Computed values

crystal; space group; system; method; remark; result; lab value
orthorhombic Al₁₂MoTiW₂; Pmm2; neutral v_Al (site 1 of 8), supercell of 32 atoms; DFT (r2SCAN); -; D(E) averaged from about 0.4 eV below to about 0.4 eV above E_F 0.186 states/eV per atom; -
orthorhombic Au₃KSn₃; Pmmn; -; PET-OMat-S (machine-learned potential); -; average volume per atom 25.3 A^3/atom; volume 23.64 Å³/atom (293 K, diffraction)
double perovskite AlCa₂O₆Ta; -; F_O (site 1 of 3), 1/24 substitution; r2SCAN+D3(BJ); -; substitution energy E_sub 1.54 eV; -
tetragonal Ag₄AlLa₅; P4/mmm; Tl_Al, 1/4 substitution; DFT-PBEsol; -; substitution energy E_sub -0.14 eV; -
Sn3S5Se; P31m; -; r2SCAN+D3(BJ); -; average volume per atom 23.6 A^3/atom; -
orthorhombic CrIr₂Rh; Amm2; neutral v_Cr (site 1 of 2), supercell of 32 atoms; DFT (r2SCAN); -; "average outward breathing displacement of the defect's nearest neighbours -0.018 angstrom; largest host-atom relaxation distance 0.033 angstrom"; -
(101̄0) hexagonal FeGa₃Nb₂ surface; P6₃/mmc; thickness t = 13.1 Å; hybrid DFT (HSE06); -; net magnetization 0.41 μB/atom; -
(110) tetragonal AuBa₂La surface; P4mm; thickness t = 13.8 Å; DFT (r2SCAN); -; work function Φ 2.31 eV; -
ScSi; Pnma; -; AM05; -; D(E) averaged from about 0.4 eV below to about 0.4 eV above E_F 0.521 states/eV per atom; -
monoclinic AuKRbSb; P2₁/m; Ba_Rb, 1/8 substitution; DFT-PBEsol; -; substitution energy E_sub -0.19 eV; -
Nb5W3; P4/mmm; (110) surface, 9.1 Å film; DFT-PBEsol; -; work function Φ 4.61 eV; -
monoclinic Ag₂Ba₂Cu₂S₃Se; Cm; -; DFT (r2SCAN); -; hole eff. mass (directional harmonic avg.) 0.674 mₑ; -
cubic CuInPdRh; F4̄3m; -; DFT-PBEsol; -; D(E) averaged from about 0.4 eV below to about 0.4 eV above E_F 0.348 states/eV per atom; -
tetragonal B₁₂BaY; P4/mmm; O_B (site 1 of 3), 1/24 substitution; SevenNet-l3i5 (machine-learned potential); -; substitution energy E_sub -0.57 eV; -
Ti2SiGe3; C222; Ga substituting for Si, 1 in 6; DFT (LDA); -; D(E) averaged from about 0.4 eV below to about 0.4 eV above E_F 0.419 states/eV per atom; -
tetragonal Pt₂RhTa₃; P4/mmm; -; hybrid DFT (HSE06); -; D(E) averaged from about 0.4 eV below to about 0.4 eV above E_F 0.500 states/eV per atom; -
Rh2Si; Pnma; (100) surface, 10.7 Å film; SCAN+rVV10; -; theoretical energy band gap 0.00 eV; -
tetragonal AlPtY₂; P4/mmm; -; DFT-PBEsol; -; formation energy -0.80 eV atom⁻¹; -
LaMnGe; P4/nmm; neutral Mn vacancy, 24-atom cell, from the pure elements; DFT-PBEsol; -; ΔE_f 0.62 eV; -
monoclinic Pb₆S₂SeTe₃; C2/m; neutral Pb_S, 36-atom supercell, elemental reference states; hybrid DFT (HSE06); doubtful: it includes the strain energy of another functional's geometry; ΔE_f 2.68 eV; -
trigonal AgCo₈Ni; P3m1; -; EAM (force field); -; "stiffness matrix element C44 52.74 GPa; VRH Poisson's ratio 0.345"; -
(010) monoclinic ferrous pyrophosphate surface; C2/m; thickness t = 12.0 Å; DFT-PBEsol; -; ionisation energy 4.58 eV; -
orthorhombic SSeW; Pnnm; sheet, 1L; rev-vdW-DF2; doubtful; effective mass of electrons 0.33 mₑ; -
(001) orthorhombic BaIn₂Ir surface; Cmcm; thickness t = 4.0 Å; BEEF-vdW; doubtful: it includes the strain energy of another functional's geometry; specific surface energy 0.71 J/m2; -
Si2Te; -; neutral Si vacancy (next to 4 Si) in a sheet, 24-atom cell, Si-rich; optB86b-vdW; doubtful: it includes the strain energy of another functional's geometry; ΔE_f 2.00 eV; -
monoclinic Al₃Ru₈Ti₅; P2/m; neutral v_Ti (next to 1 Al, 8 Ru and 5 Ti), supercell of 32 atoms; HSE03; -; D(E) averaged from about 0.4 eV below to about 0.4 eV above E_F 0.453 states/eV per atom; -
tetragonal SbTaTi₂; P4₂/mmc; -; rev-vdW-DF2; -; D(E) averaged from about 0.4 eV below to about 0.4 eV above E_F 1.291 states/eV per atom; -
(101̄0) trigonal AgAu surface; P3̄m1; thickness t = 9.9 Å; DFT (r2SCAN); doubtful: the cells may differ in a second way, such as a distortion that only some of them made, so their differences needn't come from the stated change; "mean nearest-neighbor separation 2.853 angstrom; film thickness (nucleus to nucleus) 8.483 angstrom; smallest interatomic separation 2.832 angstrom"; -
(100) tetragonal Pd₃Rh surface; I4/mmm; thickness t = 7.7 Å; DFT-PBEsol; -; work function Φ 5.25 eV; -
trigonal CaO₆PdSe; P312; neutral v_O, 27-atom supercell, elemental reference states; hybrid DFT (HSE06); -; ΔE_f 2.02 eV; -
C15 TaV₂; -; Nb_V, 1/16 substitution; PET-OMat-S (machine-learned potential); -; substitution energy E_sub 0.48 eV; -
monoclinic Mo₂NbS₂Se₄; Cm; sheet, 2L; DFT (r2SCAN); -; D(E) averaged from about 0.2 eV below to about 0.2 eV above E_F 0.422 states/eV per atom; -